First-principles data

We ran DFT (PBEsol) on trigonal MgCd5O6 [P31m] and found that its atomic volume is 15.3 Å³/atom. When 2H-SiC [P63mc] (started as wurtzite) is calculated with Vashishta (force field), the atomic volume is 10.2 Å³/atom. In experiments on it, the volume is 10.34 Å³/atom (diffraction). When tetragonal CaSn2ZnO4 [P4mm] (under 2 GPa) is calculated with rVV10, the theoretical minimum direct band gap is 1.744 eV. When orthorhombic ZrRuP (under uniaxial strain of -1% in the [001] direction) is calculated with PET-MAD-S 1.6 (machine-learned potential), the atomic volume is 15.2 Å³/atom. When trigonal PbSi5C5Sn [P3m1] (+1.6% equibiaxial strain in (0001)) is calculated with rev-vdW-DF2, the unit-cell parameter a is 3.170 Å, the D_calc is 5.176 g cm⁻³, the mean nearest-neighbour (NN) spacing is 2.018 Å, the shortest center-to-vertex distance in the Sn coordination polyhedron is 2.257 Å, the distance from tin to the furthest atom in its first coordination sphere is 2.257 Å and the out-of-plane strain ε_⊥ for the (0001) orientation is -0.294 %. We ran PET-OMat-S (machine-learned potential) on rhombohedral InAlPSb [R3m] and found that its bulk modulus B is 53 GPa. We ran LAK on RuCo2NiSi8 [R3m] (+2% biaxial strain in the (10-10) plane, other dimensions held) and found that its theoretical electronic band gap is 0.00 eV. We ran r2SCAN meta-GGA on sphalerite-type CdSe and found that its theoretical electronic band gap is 1.02 eV. Experiment gives it a band gap of 1.7 eV (zincblende, 300 K).